Calculated properties

We ran MACE-MPA-0 (machine-learned potential) on Sn2TiSiO8 in C2/m, No. 12 and found that its enthalpy of formation is -2.32 eV per atom.
When a two-dimensional structure of MoIrSe4 is calculated with GGA-PBEsol, the total magnetic moment per atom is 0.17 μB/atom.
When Pt2InSb in P21/m is calculated with PET-OMat-S (machine-learned potential), the atomic volume is 19.7 Å³/atom.
When InBiS2Te in Imm2, No. 44 is calculated with DFT-LDA, the electron effective mass m* is 0.87 m₀.
When VZrC2 in P4/mmm, No. 123 is calculated with r²SCAN, the B_0 is 252 GPa.
When Fe2Pt3 in R-3m (-1.5% biaxial strain in the (0001) plane) is calculated with SevenNet-0 (machine-learned potential), the atomic volume is 13.5 Å³/atom.
When Sc2InAl2N5 in R-3m is calculated with LAK, the directionally averaged hole effective mass (harmonic mean) is 0.691 m₀.
We ran PW91 on IrRu in P4/mmm, No. 123 (+1.5% (001) biaxial strain) and found that its theoretical bandgap is 0.00 eV.
When L12 Pd3Sc in Pm-3m, No. 221 is calculated with PET-OMat-S (machine-learned potential), the frequency of the lowest Γ-point optical mode (negative values denote imaginary frequencies) is 127.0 cm^-1.
We ran WC on Ti2Zr2CN3 in R-3m, No. 166 (+0.75% (0001) biaxial strain) and found that its near-Fermi-level density of states (DOS, window half-width ≈ 0.2 eV) is 0.347 states/eV per atom.
When TaNb4CN4 in P3m1 is calculated with PET-OMAD-S (machine-learned potential), the enthalpy of formation is -1.16 eV per atom.
We ran r²SCAN on rock-salt BaS in Fm-3m, No. 225 (remark: without LO-TO splitting) and found that its highest-frequency Γ mode without LO–TO splitting is 146 cm^-1. Experimentally, it has a highest zone-centre phonon of 150 cm⁻¹ (infrared reflection TO mode).
We ran GFN1-xTB (tight binding) on SnSi11 in Cm, No. 8 (-2.25% [001] uniaxial strain) and found that its directionally averaged hole effective mass (harmonic mean) is 0.268 m₀, its E(ε) − E(0) is 4.355 meV/atom and its uniaxial stress σ (positive in tension) is -2.752 GPa.
When Sr3FeMoO7 in I4mm is calculated with GGA-PBE (remark: doubtful), the density is 5.411 g/cm³, the ⟨d_NN⟩ is 2.111 Å, the lattice parameter a is 3.919 Å, the c lattice constant is 21.05 Å and the ⟨d⟩ from the Mo site to its 6 NNs is 1.963 Å.
We ran LAK on CoFeB2 in Pmn2_1, No. 31 and found that its total magnetic moment per atom is 0.69 μB/atom.
When HfTi3Si4 in Pmmm is calculated with GGA-PBEsol, the lattice parameter a is 3.677 Å, the b is 4.241 Å, the c lattice constant is 7.617 Å, the density is 6.072 g/cm³, the ⟨d_NN⟩ is 2.628 Å and the minimum first-shell distance around Si is 2.599 Å.